DFT results

According to DFT-PBEsol, Ta2NbWS8 (P2/m) (remark: doubtful: it includes the strain energy of another functional's geometry) has a formation energy of -0.84 eV per atom.
According to PBE+U, Na2La2Cr3O10 (Immm) has a formation energy of -2.58 eV per atom.
According to r²SCAN+D3(BJ), B2NP (P-6m2) has a formation energy of 0.09 eV per atom.
According to DFT-PBE, Cs2PdI6 (I4/mmm) has a formation energy of -0.93 eV per atom.
At the DFT (r2SCAN) level, ZrV5CN5 (P3m1) shows a formation energy of -1.12 eV per atom.
At the DFT (r2SCAN) level, Sc2InGaN4 (P2/m) (remark: doubtful: it includes the strain energy of another functional's geometry) shows a formation energy of -1.08 eV per atom.
According to LAK, YZn2 (P63/mmc) (remark: doubtful: it includes the strain energy of another functional's geometry) has a formation energy of -0.34 eV per atom. When YZn2 (Imma) is measured, the formation enthalpy is -143.8 kJ/mol (powder, 298 K, zinc vapour pressure by dew point).
At the MACE-MPA-0 (machine-learned potential) level, LaPbAlTiO6 (P42/mmc) shows a formation energy of -2.91 eV per atom.
According to PBE+U, MnI2O6 (P21) has a formation energy of -1.17 eV per atom. Measurements on MnI2O6 (phase not stated) find a formation enthalpy of -669.44 kJ/mol, or -0.77092 eV/atom.
At the DFT-PBE level, Al6N5P (Cm) shows a formation energy of -1.22 eV per atom.
According to DFT-PBE, Ta6CP5 (P2/m) (remark: doubtful: it includes the strain energy of another functional's geometry) has a formation energy of -0.49 eV per atom.
According to DFT (LDA), NiPd (R-3m) has a formation energy of 0.09 eV per atom.